DFT results

According to PET-OMat-S+D3(BJ) (machine-learned potential), wurtzite AlAs (at a pressure of 2 GPa) has a volume of 22.2 Å³/atom. As measured, AlAs (F-43m) at ambient pressure has a volume of 22.67 Å³/atom (diffraction).

According to rVV10, Au$_{4}$H$_{4}$Se$_{3}$S (Cm) has a mean distance from S to its nearest neighbour of 1.366 Å and a mean distance from Se to its nearest neighbour of 1.501 Å.

At the r2SCAN level, α-GeTe (R3m) (under +3.6% shear between [11$\bar{2}$0] and [1$\bar{1}$00]) shows a lowest optical phonon at the zone centre (negative if imaginary) of 99.57 cm⁻¹, a mean lattice thermal conductivity at 300 K of 3.310 W/(m K), a lattice thermal conductivity across the c axis at 300 K of 4.071 W/(m K), a lattice thermal conductivity along the c axis at 300 K of 1.787 W/(m K) and a mean lattice thermal conductivity at 300 K with a single isotope of each element of 3.401 W/(m K). In the lab, unstrained GeTe (R3m) shows a thermal conductivity of 4.4 W/(m K), a thermal conductivity of 7 W/(m K) (300 K) and a thermal conductivity of 3 W/(m K) (300 K, lattice part).

At the LDA level, ordered In$_{0.25}$Ga$_{0.5}$Al$_{0.25}$As (Pmm2) (+1.6% biaxial (001) strain at constant perpendicular cell length) (remark: doubtful: the gap is so narrow that the bands may be crossed or inverted) shows a theoretical band gap of 0.04 eV.

At the HISS level, RhSi2 (Fm-3m) shows a theoretical band gap of 0.00 eV.

At the PET-OMat-S (machine-learned potential) level, Y$_{4}$AsP$_{2}$Se (P2/m) (+0.75% (001) biaxial strain) (remark: without LO-TO splitting) shows a highest zone-center phonon frequency of 291 cm-1.

According to r2SCAN, CsRbCaCl$_{2}$Br$_{2}$ (I4mm) has a mean electronic relative permittivity of 2.566, a long-wavelength refractive index (mean over directions) of 1.602 and a birefringence (extraordinary less ordinary index) of 0.012.

According to LDA, Hf$_{2}$TiSe$_{6}$ (C2/m) (remark: doubtful: it includes the strain energy of another functional's geometry) has a formation energy of -1.22 eV/atom.

At the PET-OMAD-S (machine-learned potential) level, Ca$_{4}$MgSe$_{5}$ (R$\bar{3}$m) shows a formation energy of -1.88 eV/atom.

At the PET-OMat-S (machine-learned potential) level, Co$_{5}$Ni (P4/mmm) shows an elastic constant C44 of 141.0 GPa, a Poisson's ratio (Hill average) of 0.260, a longitudinal speed of sound in a polycrystal of 5.747 km/s, a transverse speed of sound in a polycrystal of 3.271 km/s and an elastic Debye temperature of 489.1 K.

According to PET-OMat-S (machine-learned potential), D03 Fe$_{3}$Al (+3.6% (111) biaxial strain) (remark: without LO-TO splitting) has a highest zone-center phonon frequency of 353 cm-1.

At the HSE06 level, TiTa (Imma) shows a theoretical band gap of 0.00 eV.

At the GW (G0W0 from HSE06) level, KTaF6 (P42/mcm) (on the lattice of AgTaF6) shows a theoretical smallest direct gap of 11.49 eV.

At the PBEsol level, Li$_{2}$BaSbP (I4mm) shows an elastic constant C44 of 37.39 GPa, a Poisson's ratio (Hill average) of 0.174, a longitudinal speed of sound in a polycrystal of 4.324 km/s, a transverse speed of sound in a polycrystal of 2.716 km/s and an elastic Debye temperature of 314.7 K.

According to HISS, HfTi2 (P-62m) has a theoretical band gap of 0.00 eV.

At the HSE06 level, D03 Fe3Ga (Fm-3m) (at 2 GPa) shows a lowest optical phonon at the zone centre (negative if imaginary) of 173.0 cm⁻¹.

According to rVV10, MgTiAuPd (F$\bar{4}$3m) has a volume of 17.0 Å³/atom.

According to r2SCAN, KAgZrF$_{6}$ (P312) (at a pressure of 20 GPa) has a volume of 12.6 Å³/atom.

At the PET-MAD-S 1.6 (machine-learned potential) level, SrCa3TeS3 (Amm2) shows a shear modulus (Hill average) of 34.02 GPa, a Young's modulus (Hill average) of 83.64 GPa, a highest zone-centre vibration of the computed cell of 264.7 cm⁻¹, an energy of mixing from SrCa3S4 and SrCa3Te4 in the Cmmm structure of 56.70 meV/atom, a Poisson's ratio (Hill average) of 0.229 and a longitudinal speed of sound in a polycrystal of 5.358 km/s.

According to LDA, ordered Mg$_{0.25}$Cd$_{1.75}$C (P$\bar{4}$3m) has a theoretical band gap of 0.00 eV.

According to LDA, Bi4As2Se3O (Cm) (remark: doubtful: it includes the strain energy of another functional's geometry) has a formation energy of -0.31 eV/atom.

According to HSE06, Ta2Al3 (Fdd2) has a theoretical band gap of 0.00 eV.

According to r2SCAN, Li$_{2}$SiF$_{6}$ (P$\bar{3}$1m) (remark: without LO-TO splitting) has a highest zone-center phonon frequency of 704 cm-1.

At the r2SCAN level, ordered Al$_{0.5}$Ga$_{0.5}$VO$_{4}$ (Cm) shows a formation energy of -2.57 eV/atom.